Simulation summary

Within optB86b-vdW, tetragonal Ti2Ag (I4/mmm) is found to have a formation energy of -0.1 eV/atom. Experimentally, Ti2Ag (I4/mmm) has a formation enthalpy of -6.901 kJ/mol (powder, direct synthesis calorimetry).

cubic CaTiO3 was studied in LAK, where its formation energy equals -3.4 eV/atom. Experimentally, CaTiO3 (Pnma) has a formation enthalpy of -1660 kJ/mol, or -3.4409 eV/atom (298 K).

3R-InSe was studied in LAK, where its formation energy equals -0.7 eV/atom. In the lab, it shows a formation enthalpy of -118 kJ/mol (at 298 K).

Within BEEF-vdW, with its ensemble's spread, orthorhombic As2O5 is found to have a formation energy of -1.0 eV/atom. In the lab, it shows a formation enthalpy of -221.1 kcal/mol (298 K).

Within vdW-DF2, orthorhombic GeS2 (Fdd2) is found to have a formation energy of -0.3 eV/atom. Experimentally, GeS2 (phase not stated) has a formation enthalpy of -125.4 kJ/mol (298 K).

Within DFT (r2SCAN), corundum (Al2O3) is found to have a formation energy of -3.3 eV/atom. Measurements on Al2O3 (R-3c) find a formation enthalpy of -1675.7 kJ/mol, or -3.4735 eV/atom (α).

hexagonal LuCo3B2 (P6/mmm) was studied in vdW-DF-cx, where its formation energy equals -0.6 eV/atom.

Within r2SCAN0, tetragonal AgAlTe2 (I-42d) is found to have a formation energy of -0.6 eV/atom.